When orthorhombic N4 Nb3 Ta1 [Imm2, no. 44] (+2.4% biaxial strain in the (001) plane) is calculated with DFT-PBEsol, the longest distance from Nb to its first shell of neighbours is 2.237 Å and the strain normal to the (001) plane is -1.497 %.

When Si5Ge2CSn2 [Imm2] (at 1.5 GPa) is calculated with DFT-PBEsol, the density of states at the Fermi level is 0.126 states/eV per atom.

We ran DFT-PBE on monoclinic Pd5 Zn5 Zr2 [Cm, no. 8] (-0.8% biaxial strain in the (001) plane) and found that its lattice constant a is 9.033 Å, its lattice constant b is 5.181 Å, its lattice constant c is 8.799 Å, its density is 8.812 g/cm³, its mean distance to the nearest neighbour is 2.634 Å and its shortest distance from Pd to its first shell of neighbours is 2.487 Å.

We ran PW91 on ZnGeN2 [R3m] and found that its volume is 12.1 Å³/atom. In the lab, ZnGeN2 (Pna21) shows a volume of 11.40 Å³/atom (diffraction).

We ran DFT-PBEsol on monoclinic Co1 Pd3 Pt4 Si8 [Pm, no. 6] (+1.2% uniaxial strain along [100]) and found that its volume is 14.4 Å³/atom.

When orthorhombic Co1 Ni4 Si10 [Immm, no. 71] is calculated with PET-OMat-S (machine-learned potential), the bulk modulus is 144 GPa.

We ran DFT-PBEsol on orthorhombic Ru1 Se2 [Pnnm, no. 58] (remark: without LO-TO splitting) and found that its highest zone-center phonon is 289 cm-1.

When cubic Hg1 Sr1 [Pm-3m, no. 221] is calculated with PBE+D3(BJ) (remark: without LO-TO splitting), the highest zone-center phonon is 92 cm-1.

We ran SCAN on MoAs [I41md] (on the lattice of NbAs) and found that its density of states within about 0.2 eV of the Fermi level is 0.673 states/eV per atom and its mean Fermi velocity is 3.639 10⁵ m/s.

We ran GW (G₀W₀@PBE) on tetragonal BaTiO<sub>3</sub> [P4mm, no. 99] and found that its theoretical band gap is 3.30 eV. Experiment gives BaTiO3 (P4mm) a band gap of 3.3 eV (perovskite, approximate).

We ran DFT-PBEsol on monoclinic Nb5 Pt3 Si8 [Pm, no. 6] and found that its volume is 14.9 Å³/atom.

We ran DFT-PBE on rock-salt TaC [Fm-3m] (-2% uniaxial strain along [111]) and found that its volume is 11.1 Å³/atom. When unstrained TaC (Fm-3m) is measured, the volume is 11.04 Å³/atom (diffraction).

When Ba2HfZrO6 [Fm-3m] (+1.5% uniaxial strain along [110]) is calculated with PET-OMAD-S+D3(BJ) (machine-learned potential), the volume is 14.3 Å³/atom.

We ran DFT-PBEsol on trigonal Al3 Co1 Ir1 Ni1 [P3m1, no. 156] and found that its formation energy is -0.72 eV/atom.

We ran SevenNet-l3i5 (machine-learned potential) on β-FeB [Pnma, no. 62] (-1.2% biaxial strain in the (001) plane) and found that its volume is 7.9 Å³/atom. As measured, unstrained FeB (Pnma) has a volume of 8.23 Å³/atom (300 K, diffraction).

We ran DFT-r2SCAN on Co2RuSi6 [Immm] and found that its density of states within about 0.2 eV of the Fermi level is 0.429 states/eV per atom.

We ran PET-MAD-S 1.6 (machine-learned potential) on hexagonal Ag1 Au4 Pd1 [P-6m2, no. 187] (at 12 GPa) and found that its volume is 16.2 Å³/atom.

We ran rigid-ion Morse (force field) on tetragonal Ca2 O6 Ti1 Zr1 [P4mm, no. 99] (remark: doubtful: it relaxed to a cell whose proportions differ from the given one's by over 8%; without LO-TO splitting) and found that its highest zone-center phonon is 1016 cm-1.

We ran DFT-PBEsol on rhombohedral Fe2 In1 O6 Y1 [R32, no. 155] and found that its volume is 10.4 Å³/atom.

When orthorhombic O3 Pb1 Tl2 [Cmcm, no. 63] is calculated with DFT-PBEsol, the theoretical band gap is 0.00 eV.

When V4AlC3 MAX phase [P63/mmc] is calculated with DFT-PBE, the density of states within about 0.4 eV of the Fermi level is 0.421 states/eV per atom.

We ran DFT-PBE on wittichenite (Cu<sub>3</sub>BiS<sub>3</sub>) (-2.4% biaxial strain in the (100) plane) and found that its electron effective mass is 0.50 m_e.

We ran DFT-PBEsol on InAl2PAs2 [Cm] and found that its formation energy is -0.38 eV/atom.

We ran PET-OMat-S (machine-learned potential) on hexagonal Ba2 Bi2 Li1 Na1 [P-62m, no. 189] and found that its bulk modulus is 23 GPa.